## Ba2SrCaSe4 (P2/m, No. 10), on the lattice of Ba2SrCaTe4
DFT-HSE06 results
calculated lowest direct band-gap energy E_dir: 3.027 eV

## In3O2 (R-3m)
r2SCAN+D3(BJ) results
volume per atom: 18 Å3/atom

## HfCuZn2 (F-43m)
rSCAN results
volume per atom: 15 Å3/atom

## HfZrPt2Ga4 (Amm2, No. 38), at 16 GPa
MACE-MPA-0 (machine-learned potential) results
lowest optical-branch frequency at the BZ center (negative for an imaginary mode): 83.46 cm^-1

## In5Al2P7 (R3m, No. 160)
r2SCAN+D4+SOC results
remark: doubtful: it includes the strain energy of another functional's geometry
E_f: -0.4 eV/atom

## Sn3S2Se4 (P3m1), +0.5% uniaxial strain along [0001]
HSE06+D3(BJ) results
volume per atom: 24 Å3/atom

## ScAuO2 (R-3m, No. 166), +1% biaxial strain in the (0001) plane
DFT-r2SCAN results
lattice parameter a: 3.278 Å
lattice constant c: 18.18 Å
theoretical density: 8.066 g cm⁻³
average nearest-neighbor distance ⟨dNN⟩: 2.066 Å
shortest Au–neighbor distance in the first coordination shell: 2.043 Å
largest Au–ligand distance in the first coordination shell: 2.043 Å

## ZrTi2Co6Ge3 (Immm, No. 71)
DFT-r2SCAN results
average bond length from Zr to its 8 closest atoms: 2.603 Å

## RbCa2Cl5 (Immm), +2.4% shear strain between [010] and [100]
DFT-HSE06 results
remark: without LO-TO splitting
maximum zone-center phonon frequency (no LO-TO splitting): 245 cm^-1

## tetragonal SrTiO3, +3.6% shear strain between [110] and [001]
N12 results
calculated lowest direct band-gap energy E_dir: 1.814 eV
measured: unstrained SrTiO3 (perovskite, I4/mcm): band gap 3.26 eV (single crystal, 3 K, optical absorption)

## kesterite Cu2CdGeS4
DFT-r2SCAN results
E_f: -0.5 eV/atom

## SnZnSeTe (P6_3mc, No. 186)
r2SCAN+rVV10 results
hole eff. mass (directional harmonic avg.): 0.250 m_0

## AgGaP2Se5S (P1, No. 1)
r2SCAN+D3(BJ) results
E_f: -0.3 eV/atom

## Ga2AlSb3 (Cmc2_1, No. 36)
DFT-PBEsol results
E_f: -0.1 eV/atom

## Rb5CuSb2 (R-3m)
CAM-B3LYP results
calculated lowest direct band-gap energy E_dir: 3.824 eV

## Cd3Zn3S4Se2 (P3m1)
DFT-PBEsol results
calculated lowest direct band-gap energy E_dir: 1.109 eV